DFT results

KRbCl2 [Fm-3m]
functional: hybrid DFT (HSE06)
calculated smallest valence-to-conduction band gap at the same k-point: 6.332 eV

PtPd2Cs2Se4 [Fmmm], +1.5% biaxial strain in the (010) plane
functional: DFT-PBEsol
calculated smallest valence-to-conduction band gap at the same k-point: 1.184 eV

LiTaRuGe [F-43m], on the lattice of LiTaRuSn
functional: SCAN
calculated smallest valence-to-conduction band gap at the same k-point: 1.727 eV

rock-salt scandium nitride
functional: HSEsol
calculated smallest valence-to-conduction band gap at the same k-point: 1.866 eV
expt.: smallest direct gap 2.1 eV (rock-salt)

PbGe3Se2Te2 [Cm]
functional: HISS
calculated smallest valence-to-conduction band gap at the same k-point: 1.245 eV
m_h* (harmonic average over directions): 0.306 m_e

TaO2At [Cmcm]
functional: HLE17
calculated smallest valence-to-conduction band gap at the same k-point: 0.460 eV

AlBP2 [Pmn2_1], +2.4% uniaxial strain along [001]
functional: mBJ
calculated smallest valence-to-conduction band gap at the same k-point: 1.436 eV

BaO2 [Cmcm], -3.6% uniaxial strain along [010], other dimensions held
functional: DFT-PBEsol
calculated smallest valence-to-conduction band gap at the same k-point: 2.883 eV

AlBiO3 [R-3c]
functional: DFT-PBEsol
calculated smallest valence-to-conduction band gap at the same k-point: 2.657 eV

RuTaSb [F-43m], +1.2% uniaxial strain along [001]
functional: DFT (r2SCAN)
calculated smallest valence-to-conduction band gap at the same k-point: 2.100 eV

orthorhombic germanium monosulfide
functional: r2SCAN+rVV10
calculated smallest valence-to-conduction band gap at the same k-point: 1.286 eV
expt.: smallest direct gap 1.6 eV (single crystal, room-temperature absorption)

Al2CdTe2Se2 [C2]
functional: mBJ
calculated smallest valence-to-conduction band gap at the same k-point: 2.442 eV